| Formula | Symmetry | System | Method | Remark | Result | observed |
|---|---|---|---|---|---|---|
| Al$_2$S$_2$Se | C2/m | 2D form, 1L nanosheet | r2SCAN+D4 | doubtful | electron affinity (EA) 3.15 eV | - |
| YZnPO | C2/m | - | MACE-MPA-0+D3(BJ) (machine-learned potential) | - | average volume per atom 16.4 Å³ per atom | - |
| Cs2ThI6 | - | (111) film, approximately 14 Å thick, indexed in the unit cell of the ordered structure | GGA-PBEsol | - | ionization potential (IP) 5.86 eV | - |
| strontium carbonate | Ama2 | - | GGA-PBEsol | - | Hill shear modulus 18.08 GPa; VRH-averaged elastic modulus E 47.86 GPa; polycrystalline Poisson's ratio ν (Hill average) 0.324; polycrystalline longitudinal sound velocity 4.446 km s⁻¹; polycrystalline transverse sound velocity 2.270 km s⁻¹ | SrCO3 (Pnma): longitudinal speed of sound 5.3 km/s (isotropic average from Brillouin elastic constants), transverse speed of sound 2.8 km/s (isotropic average from Brillouin elastic constants); SrCO3 (strontianite (aragonite type), Pnma): shear modulus 32 GPa (single crystal, 298 K, aggregate from single-crystal stiffnesses, Brillouin spectroscopy) |